{"formula": "cubic BAs", "sg": "F-43m", "case": "+0.8% uniaxial strain along [110]", "xc": "GFN1-xTB (tight binding)", "average volume per atom [Å^3/atom]": 13.1, "measured": "unstrained BAs (F-43m): volume = 13.63 Å³/atom (diffraction)"}